Calculated properties

Stillinger-Weber (force field) run on hexagonal zinc sulphide finished: bulk modulus = 80 GPa [expt.: bulk modulus = 76.4 GPa (single crystal)]
SevenNet-0 (machine-learned potential) run on Mg5HgO6 (C2/m) finished: bulk modulus = 150 GPa
PET-OMAD-S (machine-learned potential) run on Pd2InGe (Pmn2_1, #31) finished: bulk modulus = 120 GPa
PBEsol run on MgZnSe2 (R3m) finished: bulk modulus = 55 GPa
PET-OMat-S (machine-learned potential) run on TaReMoP3 (Amm2, #38) finished: bulk modulus = 210 GPa
PBE run on Mg3Cd2O5 (Immm) finished: bulk modulus = 137 GPa
rev-vdW-DF2 run on rock-salt zirconium mononitride finished: bulk modulus = 258 GPa [expt.: bulk modulus = 216 GPa (single crystal, from measured single-crystal elastic constants)]
PBEsol run on zirconium silicon telluride (P4/nmm, #129) finished: bulk modulus = 74 GPa [expt.: bulk modulus = 40.9 GPa (single crystal, high-pressure single-crystal X-ray diffraction)]
PW91 run on B2 TiRu (Pm-3m) finished: bulk modulus = 215 GPa
PET-MAD-S 1.6 (machine-learned potential) run on chalcopyrite silver indium telluride finished: bulk modulus = 40 GPa [expt.: bulk modulus = 34.01 GPa (powder)]
PET-OMAD-S (machine-learned potential) run on Hg2SSe (R3m), on the lattice of Cd2SSe finished: bulk modulus = 60 GPa
PET-OMat-S (machine-learned potential) run on Hf2WNbO8 (Cmmm) finished: bulk modulus = 202 GPa
LDA run on PbSnSe2 (P4/mmm) finished: bulk modulus = 59 GPa
PET-MAD-S 1.6 (machine-learned potential) run on InGaS3 (Cm, #8) (remark: doubtful: it relaxed to a cell whose proportions differ from the given one's by over 8%) finished: bulk modulus = 46 GPa
PET-MAD-S 1.6+D3(BJ) (machine-learned potential) run on HgZn3Se2Te2 (Pmm2, #25) finished: bulk modulus = 53 GPa
PBEsol run on Li2Pt (P6/mmm, #191), constrained to the Li2Zn lattice finished: bulk modulus = 52 GPa
PBE run on LuHg (Pm-3m, #221), constrained to the LuAu lattice finished: bulk modulus = 111 GPa
MACE-MPA-0 (machine-learned potential) run on YIn4N5 (C2/m, #12) finished: bulk modulus = 153 GPa
PBE run on zirconium orthosilicate (F-43m, #216) finished: bulk modulus = 103 GPa [expt.: ZrSiO4 (phase not stated): bulk modulus = 228 GPa]
PET-OMat-S (machine-learned potential) run on Ru2PtNi (P3m1, #156) finished: bulk modulus = 249 GPa
MACE-MPA-0 (machine-learned potential) run on CoAl5 (P4/mmm, #123) finished: bulk modulus = 99 GPa
PET-MAD-S 1.6 (machine-learned potential) run on HfGe3Si2N8 (C2, #5) finished: bulk modulus = 176 GPa
optB88-vdW run on body-centered cubic potassium metal finished: bulk modulus = 7 GPa [expt.: bulk modulus = 3.1 GPa (bcc, 298 K)]
EAM (force field) run on Co3PdPt3 (R3, #146) finished: bulk modulus = 246 GPa
WC run on magnesium germanium nitride (R3m, #160) finished: bulk modulus = 128 GPa
PET-OMat-S (machine-learned potential) run on WCrO6 (P4/mmm, #123) finished: bulk modulus = 141 GPa
MACE-MPA-0 (machine-learned potential) run on Sc2Ti2O7 (Fd-3m, #227) finished: bulk modulus = 192 GPa
PBEsol run on rock-salt tin(II) telluride finished: bulk modulus = 47 GPa [expt.: bulk modulus = 43.5 GPa (cubic, 300 K)]
PET-MAD-S 1.6+D3(BJ) (machine-learned potential) run on Zn7S5Se2 (I-4m2) finished: bulk modulus = 73 GPa
r2SCAN run on Mg4GeSiO8 (F-43m, #216) finished: bulk modulus = 183 GPa
SevenNet-0 (machine-learned potential) run on CaPbZr2O6 (Amm2, #38) finished: bulk modulus = 100 GPa
MACE-MPA-0+D3(BJ) (machine-learned potential) run on InGaSe2 (R3m, #160) finished: bulk modulus = 29 GPa